PBEsol gives the hafnium platinum silicide HfPtSi2 (space group Pmn21, #31) a lattice constant a of 4.076 Å, a unit cell dimension b of 5.704 Å, a c-axis length of 5.241 Å, a volumetric mass density of 11.71 g/cm^3, an average distance from each atom to its closest neighbor of 2.572 Å and a shortest interatomic distance of 2.516 Å. PBE gives Ga substituting for Si (site 3 of 3) in TaSiC2 (space group P3m1) (1 in 9) a lattice constant a of 3.243 Å, a c-axis length of 16.54 Å, an avg. dopant–NN distance (4 neighbors) of 2.102 Å and a relative change in volume per atom of 1.226 %. r2SCAN predicts that Ga2AsSb (space group P3m1, #156) has a lattice constant a of 4.162 Å, a c-axis length of 6.875 Å, a volumetric mass density of 5.412 g/cm^3, an average distance from each atom to its closest neighbor of 2.512 Å and an As–neighbour distance averaged over the 4 closest atoms of 2.510 Å. PBEsol predicts that Mo6GaAl intermetallic (space group Pm-3, #200) has a lattice constant a of 4.919 Å. PBE predicts that maldonite (BiAu2) has a lattice constant a of 8.076 Å. As measured, it has a = 7.958 Å (maldonite). PBEsol gives NiPdGeSi (space group Pmn21, #31) a lattice constant a of 3.414 Å, a unit cell dimension b of 5.486 Å and a c-axis length of 5.934 Å. PBEsol predicts that LiPd intermetallic (space group P-6m2, #187) has a lattice constant a of 2.741 Å, a c-axis length of 4.143 Å, a volumetric mass density of 6.982 g/cm^3, an average distance from each atom to its closest neighbor of 2.607 Å and a shortest interatomic distance of 2.607 Å. As measured, it has a = 2.767, c = 4.131 Å (diffraction). r2SCAN gives a substitutional Ta impurity at the Nb site in NbHfCN (space group R3m, #160) (1 out of 7) a lattice constant a of 3.185 Å, a c-axis length of 15.72 Å, an avg. dopant–NN distance (6 neighbors) of 2.221 Å and a relative change in volume per atom of -0.066 %.